Task: estimate the LAK result for trigonal Pb5 S5 Sn1 Te1 (space group P3m1, no. 156).
Answer: calculated electronic band gap 0.43 eV

Task: estimate the PET-MAD-S 1.6+D3(BJ) (machine-learned potential) result for monoclinic Al1 Cl6 In1 (space group C2, no. 5) (biaxially strained by -0.5% in the (001) plane) (remark: without LO-TO splitting).
Answer: top zone-centre optical mode 376 cm-1

Q: What does r²SCAN give for HfAuZn4 (space group P6/mmm)?
A: The mean atomic volume is 15.8 Å³ per atom.

Q: What does LDA give for fluorite-type NiSi2?
A: The N(E) within ~0.2 eV of EF is 0.296 states/eV per atom, the Fermi velocity averaged over the Fermi surface is 6.779 10⁵ m/s, the polarization-averaged intraband plasma energy is 5.645 eV and the directionally averaged resistivity–mean free path product is 12.47 10⁻¹⁶ Ω m².
As measured, it has a plasma energy of 4.6 eV.

Q: What does GGA-PBEsol give for monoclinic Br2 I4 Na1 Rb2 Rh1 (space group C2/m, no. 12) (at p = 2 GPa)?
A: The calculated direct band gap is 1.186 eV.

Q: What does HSE06 give for rhombohedral Cl3 In1 K1 (space group R3, no. 146) (biaxially strained by +1% in the (0001) plane)?
A: The calculated direct band gap is 3.400 eV.

Q: What does HSE06 give for orthorhombic Ca2 Ge1 O4 (space group Fddd, no. 70) (using the Sr2GeO4 cell parameters)?
A: The calculated electronic band gap is 4.81 eV.

Task: estimate the r²SCAN result for orthorhombic Mo1 Si1 V2 (space group Ama2, no. 40).
Answer: formation energy from the elements -0.52 eV atom⁻¹

Q: What does r²SCAN give for rock-salt CaO (space group Fm-3m) (+1% biaxial strain in the (110) plane) (remark: without LO-TO splitting)?
A: The top zone-centre optical mode is 288 cm-1.
When unstrained CaO (Fm-3m) is measured, the highest zone-centre phonon is 311 cm⁻¹.

Task: estimate the LAK result for Mg2CdHgSSe3 (space group Amm2).
Answer: hole eff. mass (directional harmonic avg.) 0.421 m_0 and formation energy referenced to the Amm2 phases of Cd3HgSSe3 and Mg3HgSSe3 -1.051 meV atom⁻¹

Q: What does GGA-PBEsol give for rhombohedral Li1 O2 Rh1 (space group R3m, no. 160)?
A: The calculated direct band gap is 1.206 eV.

Q: What does r²SCAN give for orthorhombic Cd1 S4 Zn3 (space group Amm2, no. 38)?
A: The static εr is 8.8.

Q: What does HSE06 give for tetragonal As3 Cs2 K2 Mg4 Sb1 (space group I4mm, no. 107) (biaxially strained by -0.75% in the (001) plane) (remark: without LO-TO splitting)?
A: The top zone-centre optical mode is 316 cm-1.

Q: What does GGA-PBEsol give for monoclinic Cu2 S1 Te3 Y2 (space group Cm, no. 8)?
A: The transverse elastic wave velocity in the polycrystal is 2.256 km s⁻¹ and the ΘD (elastic) is 257.6 K.

Task: estimate the HSE06 result for hexagonal Al1 Ga1 In2 O6 (space group P-6m2, no. 187) (biaxially strained by +1.6% in the (0001) plane).
Answer: calculated electronic band gap 3.37 eV

Task: estimate the LAK result for tetragonal Mo2 Ta1 (space group P4/nmm, no. 129).
Answer: N(E) within ~0.2 eV of EF 0.389 states/eV per atom